First-principles data

compound & space group & system & functional & remark & result & measured \\
\hline
double perovskite Sr$_{2}$LuRuO$_{6}$ & - & - & r2SCAN & - & mean atomic volume 13.3 Å³ per atom & volume 13.36 Å³/atom (diffraction) \\
ThSc$_{2}$Mg & P4/mmm & - & r2SCAN & - & shear modulus of elasticity 33 GPa; Young's modulus (Y) 80 GPa & - \\
Sr$_{3}$Nb$_{2}$O$_{7}$ & Cmcm & temperature: 300, grain: 20 & r2SCAN & - & Γ$_{4ph}$/Γ$_{total}$ of heat-carrying phonons at 300 K (r2SCAN, BTE) 16.4 %; phonon MFP at 50% of cumulative κ$_{L}$ at 300 K from the Boltzmann transport equation with r2SCAN 2.1 nm & - \\
Mn5Si3-type Zr$_{5}$Si$_{3}$ & P6$_{3}$/mcm & - & phonons alone in r²SCAN, at 300 K & - & electron MFP at 300 K (r²SCAN, incl. SOC correction if any) 7.0 nm; electron-phonon resistivity ρ$_{e}$-ph at T = 300 K 38.57 μΩ cm & - \\
CaRu2O6 & P-31m & (0001) surface & r2SCAN & - & surface formation energy 0.86 J/m² & - \\
Mg$_{3}$NiO$_{4}$ & Pm$\bar{3}$m & temperature: 300 & HSE06 & - & relative contribution of four-phonon processes to the scattering of heat-carrying modes at 300 K, from the Boltzmann transport equation with HSE06 5.8 %; phonon MFP at 50% of cumulative κ$_{L}$ at 300 K from the HSE06 Boltzmann transport equation 198.7 nm & - \\
TiTa$_{2}$C$_{3}$ & P$\bar{3}$m1 & - & r²SCAN, from the optical spectrum & - & plasma frequency of the Drude term 6.81 eV & - \\
W$_{2}$O$_{3}$I$_{4}$ & C2/m & - & r²SCAN+rVV10 & - & formation energy -1.16 eV/atom & - \\
Cu2BeSnS4 & I-4 & (101) surface & r²SCAN+rVV10 & - & surface formation energy 0.69 J/m² & - \\
CuFeO3 & R-3 & temperature: 300 & HSE06 & without scattering by spins & HSE06 BTE lattice thermal conductivity κ$_{L}$ in the best-conducting direction at 300 K 15.03 W/m·K; average isotopically pure lattice thermal conductivity at 300 K (BTE, HSE06) 14.89 W/m·K; a-axis lattice thermal conductivity at 300 K (BTE, HSE06) 14.70 W/m·K; lattice contribution to the thermal conductivity along b at 300 K (Boltzmann transport, HSE06 hybrid functional) 14.70 W/m·K; HSE06 lattice thermal conductivity κ$_{lat}$ in the c direction at 300 K from the phonon Boltzmann equation 15.03 W/m·K & - \\
Mg4CdS5 & R3m & - & Boltzmann equation in r²SCAN+rVV10 & - & ratio of coherence conductivity κ$_{c}$ to total lattice thermal conductivity κ$_{L}$ at 300 K (BTE with the r2SCAN functional) 1.10 %; ratio of κ$_{L}$ in the most conductive direction to that in the least conductive at 300 K (Boltzmann transport, r²SCAN) 3.83; smallest eigenvalue of the κ$_{L}$ tensor at 300 K (r2SCAN-BTE) 4.55 W/m·K; r2SCAN Boltzmann-equation mean phonon linewidth relative to frequency at 300 K 0.87 %; direction-averaged lattice thermal conductivity κ$_{L}$ at 300 K from dispersion-corrected r2SCAN 13.1 W/m·K & - \\
Cu2MgSiTe4 & #121 & temperature: 300, mass of: Mg, mass: 9.0 & Boltzmann equation in r²SCAN, with Mg's mass set to 9 & - & orientation-averaged phonon thermal conductivity at 300 K from the Boltzmann transport equation using r²SCAN and a modified mass for one element 5.92 W/m·K; largest eigenvalue of κ$_{lat}$ (r2SCAN, phonon BTE, T = 300 K, one element's mass altered) 6.27 W/m·K; lowest directional κ$_{L}$ at 300 K (r2SCAN, phonon BTE, mass of one element altered) 5.23 W/m·K; r2SCAN-BTE phonon thermal conductivity anisotropy factor (highest/lowest direction) at 300 K after changing the atomic mass of one element 1.20; κ$_{lat}$ (avg., isotopically pure, 300 K, r2SCAN-BTE, mass of one element modified) 6.04 W/m·K; mean fractional linewidth ⟨Γ/ω⟩ at T = 300 K from the phonon BTE (r2SCAN, one element assigned a different mass) 1.29 % & - \\
InSiS$_{3}$ & R$\bar{3}$ & - & HSE06 & - & calculated energy band gap 2.21 eV & - \\
Cd6MnO8 & Fm-3m & - & HSE06 & - & calculated minimum vertical gap between the valence and conduction bands 1.70 eV & - \\
SrNi$_{5}$P$_{2}$ & R$\bar{3}$m & - & r2SCAN & - & density ρ 6.62 g cm⁻³; energy above the convex hull of competing phases 78 meV atom⁻¹; cohesion energy 4.52 eV/atom; electronic density of states at the Fermi level N(E$_{F}$) 0.68 per eV per atom & - \\
Hf2ZrO & Cmmm & - & r2SCAN & - & electron-phonon resistivity at 300 K 24.4 μΩ cm & - \\
Hf$_{6}$N & P$\bar{3}$1m & - & the Boltzmann equation for a metal (r²SCAN, scaled by Ziman's formula, with PBEsol's spin-orbit correction) & - & Ziman resistivity ρ$_{e}$-ph at T = 77 K (r²SCAN plus SOC correction, if any) 15.77 μΩ cm & - \\
Sr$_{2}$Pd$_{4}$In$_{3}$ & Cmce & - & r2SCAN & - & electron-phonon resistivity at 300 K 34.0 μΩ cm & - \\
BiTiNbO$_{6}$ & Pna2$_{1}$ & (2 1 0) surface & r2SCAN & - & surface formation energy 0.75 J/m² & - \\
ZnAlON & Pmc2$_{1}$ & - & DD-r²SCANH with spin-orbit coupling & - & calculated energy band gap 4.40 eV & - \\
Ba$_{2}$ScSbO$_{6}$ & Fm$\bar{3}$m & - & r2SCAN & - & formation energy -2.95 eV/atom & - \\
lithium gadolinium double molybdate (LiGdMo$_{2}$O$_{8}$) & P2/c & - & r²SCAN+U & the magnetic order is undecided & net spin moment 0.00 Bohr magnetons per atom & - \\
Ba$_{3}$ZnO$_{4}$ & Pnma & (0 1 0) surface & r²SCAN+rVV10 & - & surface formation energy 0.71 J/m² & - \\
Hf$_{2}$ZrSb & Cmcm & - & the Boltzmann equation for a metal (r²SCAN, scaled by Ziman's formula, with PBEsol's spin-orbit correction) & - & Ziman resistivity ρ$_{e}$-ph at T = 77 K (r²SCAN plus SOC correction, if any) 11.90 μΩ cm & - \\